Computed values

crystal; space group; system; functional; remark; result; observed
ZrS3; P21/m; Ga substituting for S (site 2 of 3), 1 in 36; rVV10; -; "cell length a 5.196 Å; b lattice parameter 3.656 Å; c-axis lattice parameter 9.322 Å; mean separation between the doped site and its nearest neighbour (NN) 2.566 Å; relative change in volume per atom 1.588 %"; -
Pt3B; P6322; C substituting for B, 1 in 6; r2SCAN; doubtful; substitution energy 2.26 eV; -
BiTeS2O; P4/nmm; (100) surface, 11.8 Å film; LDA; doubtful: it includes the strain energy of another functional's geometry; surface energy γ 0.76 J/m2; -
Hf3Te2; I4/mmm; Mg substituting for Hf (13-fold site), 1 in 15; r2SCAN+rVV10; -; substitution energy 0.94 eV; -
(010) Zr₂CrN₃ surface; Immm; 6.7 Å thin film; r2SCAN; -; net magnetization 0.51 μB/atom; -
Nb₈Mo₆IrRu; Fmmm; -; MS1; doubtful: it includes the strain energy of another functional's geometry; ΔEf -0.24 eV/atom; -
(010) ZrRhGe surface; Pnma; 8.0 Å thin film; LDA; -; WF 4.54 eV; -
CaPtAl; -; slab cut parallel to the (100) plane, ca. 7 Å thick, outermost aluminum exchanged for gallium; r2SCAN; -; WF 3.98 eV; -
TaCoGe; P-43m; -; PBEsol; -; V/N 15.8 Å³/atom; -
(110) Ti₃Se₄ surface; C2/m; 13.3 Å thin film; optB88-vdW; -; WF 4.73 eV; -
Sc₄GeTe₄; C2/m; -; PET-MAD-S 1.6 (machine-learned potential); -; ΔEf -1.35 eV/atom; -
Pd₂Ge; P31m; germanium-site silver (site 2 of 2), site fraction 1/9; MACE-MPA-0 (machine-learned potential); -; substitution energy 1.55 eV; -
(100) RbNa₄I₅ surface; C2/m; 13.4 Å thin film; PET-OMAD-S (machine-learned potential); -; surface energy γ 0.18 J/m2; -
RbKSe5; Cm; (010) surface, 16.8 Å film; PBEsol; -; CBM depth below vacuum 3.73 eV; -
Zr₂Se; P6₃/mmc; -; PBEsol; -; V/N 21.1 Å³/atom; Zr2Se (Pnnm): volume = 19.98 Å³/atom (diffraction)
Ta₃B₄; Immm; tantalum-site molybdenum (12-fold site), site fraction 1/15; HISS; -; DOS within ~0.4 eV of EF 0.228 states/eV per atom; -
B8 aluminum phosphide; -; aluminum-site mercury, site fraction 1/18; HSE06; -; DOS within ~0.4 eV of EF 0.183 states/eV per atom; -
HfZrNb2Se6Te2; Pm; -; r2SCAN+rVV10; -; B0 37 GPa; -
(110) magnesium metasilicate post-perovskite surface; -; 5.2 Å thin film; HISS; doubtful: it includes the strain energy of another functional's geometry; surface energy γ 1.06 J/m2; -
lanthanum oxybromide; P4/nmm; -; HSE06; doubtful: it relaxed to a cell whose proportions differ from the given one's by over 8%; V/N 23.4 Å³/atom; volume = 21.07 Å³/atom (diffraction)
Ga3Se2S; P3m1; Bi substituting for S (site 2 of 2), 1 in 6; vdW-DF2; -; substitution energy 2.03 eV; -
germanium; I4/mmm; -; AM05; -; V/N 18.2 Å³/atom; Ge (Fd-3m): volume = 22.64 Å³/atom (298 K, diffraction)
Zr2PdGa; P4/mmm; (110) surface, 10.7 Å film; PBEsol; -; surface energy γ 1.70 J/m2; -
W₃Mo₂S₁₀; -; neutral vacancy on the sulfur sublattice (site 4 of 5) in a sheet, 30-site supercell, all Δμ = 0 relative to the elemental phases; r2SCAN+rVV10; -; E_form 3.32 eV; -